PBEsol run on Tl2SnCd2Te4 (C2/m) finished: lowest optical phonon at the zone centre (negative if imaginary) = 28.93 cm⁻¹
HSE06 run on rhombohedral NiO (R-3m), -2.25% axial strain along [11-20] at fixed cross-section finished: magnetic moment = 0.00 μB/atom
MS-PBEl run on trigonal Ta5V (P-3m1) (remark: doubtful) finished: density of states within about 0.2 eV of the Fermi level = 1.343 states/eV per atom
PBEsol run on CsSnFBr2 (P21/m), at 3 GPa finished: lowest optical phonon at the zone centre (negative if imaginary) = 42.20 cm⁻¹
evGW0@r²SCAN run on rhombohedral AsB2Sb (R3m), uniaxial [1-100] strain of +1.5% finished: calculated band gap = 1.16 eV
HSE06 run on orthorhombic B3CLu2 (Imm2) finished: calculated band gap = 0.00 eV
PET-MAD-S 1.6 (machine-learned potential) run on orthorhombic Al2CuIr (Cmme) finished: volume = 13.3 Å³/atom
Tersoff (force field) run on B3 OZn, (110) in-plane biaxial strain of +1.6% finished: energy relative to the unstrained cell = 4.784 meV/atom, mean in-plane stress, positive in tension = 4.143 GPa
HISS run on monoclinic AuBr3ClKRb (Pm) finished: volume = 35.2 Å³/atom
PBEsol run on tetragonal AsNb (I41md), under biaxial strain of +2.4% in the (100) plane, other dimensions fixed finished: energy relative to the unstrained cell = 21.73 meV/atom, mean in-plane stress, positive in tension = 8.107 GPa
LDA run on tetragonal CoGe2IrLu (I-4m2), under biaxial strain of +1.5% in the (001) plane, other dimensions fixed finished: density of states within about 0.2 eV of the Fermi level = 0.561 states/eV per atom
r2SCAN run on trigonal Al2Bi3Ga2P (P3m1) (remark: without LO-TO splitting) finished: highest zone-center phonon = 402 cm-1
PBEsol run on ZrRuIrIn (I-4m2) finished: volume = 16.6 Å³/atom
BLYP run on orthorhombic Rh2Ti (Cmmm), (001) in-plane biaxial strain of +1% finished: volume = 15.4 Å³/atom
HSE06 run on tetragonal Ga4LuTi2 (I4/mmm), uniaxial [001] strain of +1.2% (remark: without LO-TO splitting) finished: highest zone-center phonon = 291 cm-1
PBEsol run on tetragonal AgGa4LaMg (P4/mmm) finished: formation energy = -0.29 eV/atom
PBEsol run on Li2Pb2S3 (C2/m) (remark: doubtful) finished: mean electronic relative permittivity = 8.750, long-wavelength refractive index (mean over directions) = 2.958
PBEsol run on rhombohedral Cd3STe3Zn (R3m) finished: shear modulus (Hill average) = 16.39 GPa, Young's modulus (Hill average) = 44.05 GPa, elastic constant C11 = 72.60 GPa, elastic constant C12 = 34.65 GPa, elastic constant C13 = 32.23 GPa
LDA run on trigonal Mo4NbTi (P-3m1) finished: calculated band gap = 0.00 eV
WC run on tetragonal MgNbTi2 (P4/mmm), lattice fixed to that of Ti2NbIn finished: density of states within about 0.2 eV of the Fermi level = 1.237 states/eV per atom, mean Fermi velocity = 2.706 10⁵ m/s
PBEsol run on Heusler Cu2InSc finished: density of states within about 0.2 eV of the Fermi level = 0.367 states/eV per atom, mean Fermi velocity = 5.945 10⁵ m/s, shear modulus (Hill average) = 51.52 GPa, Young's modulus (Hill average) = 133.8 GPa, elastic constant C11 = 146.5 GPa, elastic constant C12 = 93.08 GPa
r2SCAN run on purple plague (Al2Au), under biaxial strain of -1.5% in the (111) plane, other dimensions fixed finished: calculated band gap = 0.00 eV [expt.: unstrained Al2Au (Fm-3m): band gap = 0 eV (a metal, no gap)]
r2SCAN run on cubic CNb (Pm-3m) finished: volume = 13.9 Å³/atom [expt.: CNb (Fm-3m): volume = 11.16 Å³/atom (diffraction)]
PBEsol run on La6MoSe12 (R-3) finished: elastic constant C44 = 19.70 GPa, Poisson's ratio (Hill average) = 0.320, longitudinal speed of sound in a polycrystal = 3.562 km/s, transverse speed of sound in a polycrystal = 1.832 km/s, elastic Debye temperature = 200.1 K